Computed values

crystal, symmetry, system, functional, remark, result, measured
tetragonal HfNbO4, P-4m2, -, DFT (PBE), -, formation energy -2.91 eV/atom, -
rhombohedral ScGaN2, R-3m, "+1.5% strain along the [0001] axis, no transverse cell relaxation", DFT (PBE), -, average nearest-neighbour interatomic distance 2.199 Å; distance from nitrogen to the closest atom in its first coordination shell 2.186 Å; d_max from N to its first coordination shell 2.237 Å, -
rhombohedral Pb5SeTe4, R-3m, -, DFT-LDA, -, V/N 31.0 A^3/atom, -
rhombohedral GePb2C2, R3m, at p = 3 GPa, r²SCAN+SOC, -, average DOS within approximately ±0.2 eV of the Fermi level 0.321 states/eV per atom, -
2H-tungsten disulfide, -, -, DFT-LDA, -, calculated VBM–CBM gap 0.92 eV, "band gap = 1.4 eV (2H, bulk, indirect)"
CaMg2Bi2, P-3m1, +0.5% uniaxial strain along [1-100], DFT (PBEsol), without LO-TO splitting, highest phonon wavenumber at q = 0 (without LO–TO splitting) 233 1/cm, -
rhombohedral HfTi3N4, R-3m, -, PW91, doubtful: it includes the strain energy of another functional's geometry, formation energy -1.95 eV/atom, -
In2Ga3AlP6, Cm, -, DFT (PBE), -, calculated VBM–CBM gap 1.03 eV, -
orthorhombic boron nitride, Fmm2, "+4.5% biaxial strain in (010), no Poisson relaxation", rev-vdW-DF2, -, average nearest-neighbour interatomic distance 1.515 Å; distance from nitrogen to the closest atom in its first coordination shell 1.515 Å; d_max from N to its first coordination shell 1.516 Å, -
WMoS4, -, "2D slab, in-plane εxx = εyy = +0.75%", DFT-LDA, without LO-TO splitting, highest phonon wavenumber at q = 0 (without LO–TO splitting) 461 1/cm, -
tetragonal Hg2SSe, P-4m2, [001] axis strained uniaxially by +1%, DFT (PBEsol), -, V/N 27.3 A^3/atom, -
orthorhombic FeCoPd2, Cmmm, -, PW91, -, average DOS within approximately ±0.2 eV of the Fermi level 0.934 states/eV per atom; average vF 2.964 10⁵ m/s; spin polarization around the Fermi energy -70.08 %; maximum site-projected spin moment 3.042 Bohr magnetons, -
rhombohedral Ag2TaNbO6, R3, cell parameters taken from Na2TaNbO6, DFT (PBE), -, average nearest-neighbour interatomic distance 2.032 Å; ⟨d⟩ from the Ag site to its 6 NNs 2.594 Å, -
tetragonal LaFe2P2, I4/mmm, -, DFT (PBEsol), -, ρλ figure of merit for c-axis transport 7.843 10⁻¹⁶ Ω m², -
wurtzite indium antimonide, -, -, DFT-LDA, -, calculated density 5.867 g/cc; average nearest-neighbour interatomic distance 2.789 Å; lattice constant a 4.545 Å; c 7.484 Å; ⟨d⟩ from the Sb site to its 4 NNs 2.791 Å, "InSb (P63mc): a = 4.571, c = 7.522 Å (nanostructure, X-ray diffraction); InSb (sphalerite, F-43m): density = 5778 kg/m³"
NbMo, Cmmm, -, DFT (PBEsol), -, bulk elastic modulus 232 GPa, -
monoclinic Sn4S5Se2Te, Cm, "+2.25% biaxial strain in (001), no Poisson relaxation", PET-MAD-S 1.6 (machine-learned potential), -, ΔE vs. the undeformed cell 8.293 meV atom⁻¹; average of the two in-plane principal stresses (tension taken as positive) 2.173 GPa, -
rhombohedral V2RuCoSi2, R-3m, "-1.5% biaxial strain in (0001), no Poisson relaxation", LAK, -, average DOS within approximately ±0.2 eV of the Fermi level 0.816 states/eV per atom, -
orthorhombic Pt5CoAl6, Cmmm, -, DFT (PBE), -, V/N 14.4 A^3/atom, -
tetragonal HfZn2Al, P4/mmm, cell parameters taken from HfZn2Ga, DFT-LDA, -, average DOS within approximately ±0.2 eV of the Fermi level 0.280 states/eV per atom; average vF 6.984 10⁵ m/s, -
trigonal CdHgTe2, P3m1, at p = 2 GPa, DFT (PBEsol), -, lattice constant a 4.528 Å; c 7.431 Å; calculated density 7.151 g/cc; average nearest-neighbour interatomic distance 2.776 Å; distance from mercury to the closest atom in its first coordination shell 2.780 Å; d_max from Hg to its first coordination shell 2.784 Å, -
orthorhombic MgBi2, Cmcm, -, DFT (PBEsol), -, calculated density 8.949 g/cc; average nearest-neighbour interatomic distance 3.129 Å; lattice constant a 3.425 Å; unit-cell parameter b 17.39 Å; c 5.511 Å; ⟨d⟩ from the Mg site to its 12 NNs 3.288 Å, -
hexagonal AlB3N4, P-6m2, -, DFT-LDA, doubtful: it includes the strain energy of another functional's geometry, formation energy -0.77 eV/atom, -
orthorhombic Ta3CN2, Imm2, "ordered, space group Imm2, 50% unlike pairs", DFT (PBEsol), -, formation energy -1.02 eV/atom, -
hexagonal silica, P6222, "(0001) biaxial strain, ε = +2%", PET-MAD-S 1.6 (machine-learned potential), -, ΔE vs. the undeformed cell 4.867 meV atom⁻¹; average of the two in-plane principal stresses (tension taken as positive) 2.872 GPa, -
monoclinic MgHg3S3Se, Pm, "(001) biaxial strain, ε = -1%", DFT (PBE), -, d_max from Hg to its first coordination shell 2.671 Å; strain component in the direction normal to (001) 1.087 %, -
monoclinic TaSbO5, Pm, -, AM05, -, mean electronic dielectric constant ε∞ 4.663; direction-averaged n(0) 2.159, -
monoclinic YScN2, Cm, -, DFT (PBEsol), -, formation energy -1.93 eV/atom, -
tetragonal EuPbTi2O6, P4/mmm, -, revTPSS, -, maximum site-projected spin moment 6.312 Bohr magnetons, -
GeSc2SeTe3, Imm2, -, DFT (PBE), -, V/N 28.1 A^3/atom, -
KLiNb2O6, R3, -, DFT (PBE), doubtful: the result may have an error that comes from the set-up or the analysis, electron effective mass m* 1.14 mₑ, -
trigonal InGa2PAs2, P3m1, -, r2SCAN meta-GGA, -, calculated VBM–CBM gap 0.49 eV, -